Task: estimate the HSE06 result for ordered Mg0.2Cd0.8S (R3m, rhombohedral).
Answer: volume 24.9 Å^3/atom

Task: estimate the SCAN result for AlP (aluminum phosphide) (I4mm, tetragonal).
Answer: volume 17.5 Å^3/atom

Q: What does HSE06 give for Hf3Zn2Ga (P4/mmm, tetragonal)?
A: The volume is 18.1 Å^3/atom.

Q: What does r2SCAN give for CuSn2GaO4 (C2/m) (+2% uniaxial strain along [001])?
A: The volume is 14.3 Å^3/atom.

Task: estimate the PBEsol result for YAuSi (P6_3mc, hexagonal).
Answer: volume 19.9 Å^3/atom
Measurements on it find a volume of 20.03 Å³/atom (diffraction).

Q: What does PET-OMat-S (machine-learned potential) give for RhPt2Sn (P4/mmm) (+2.4% uniaxial strain along [110])?
A: The volume is 16.4 Å^3/atom.

Q: What does SevenNet-l3i5+D3(BJ) (machine-learned potential) give for rhombohedral zinc indium sulfide?
A: The volume is 22.9 Å^3/atom.
As measured, ZnIn2S4 (R3m) has a volume of 22.65 Å³/atom (diffraction).

Q: What does MACE-MPA-0 (machine-learned potential) give for CaTe (calcium telluride) (P6_3/mmc, hexagonal)?
A: The volume is 33.2 Å^3/atom.
Measurements on CaTe (Fm-3m) find a volume of 31.93 Å³/atom (diffraction).

Q: What does r2SCAN give for Ca2OTe (P4/nmm, tetragonal)?
A: The volume is 23.1 Å^3/atom.

Q: What does HSE06 give for RbNaHgF6 (P312, trigonal)?
A: The volume is 19.9 Å^3/atom.

Q: What does PBEsol give for K2NiF4-type dicalcium silicate?
A: The volume is 10.6 Å^3/atom.
In experiments on Ca2SiO4 (P21/c), the volume is 12.33 Å³/atom (diffraction).

Q: What does PBEsol give for ThOsH6 (R-3m, rhombohedral)?
A: The volume is 8.3 Å^3/atom.

Q: What does PET-OMat-S (machine-learned potential) give for Hf2V2CN3 (Cmmm)?
A: The volume is 10.6 Å^3/atom.

Q: What does r2SCAN give for V6Mo (R-3) (-3% biaxial strain in the (0001) plane)?
A: The volume is 13.4 Å^3/atom.

Q: What does PBEsol give for Si2CN4 (Aea2, orthorhombic)?
A: The volume is 13.4 Å^3/atom.

Q: What does r2SCAN give for FeIr3 (P4/mmm) (+0.75% biaxial strain in the (001) plane)?
A: The volume is 13.9 Å^3/atom.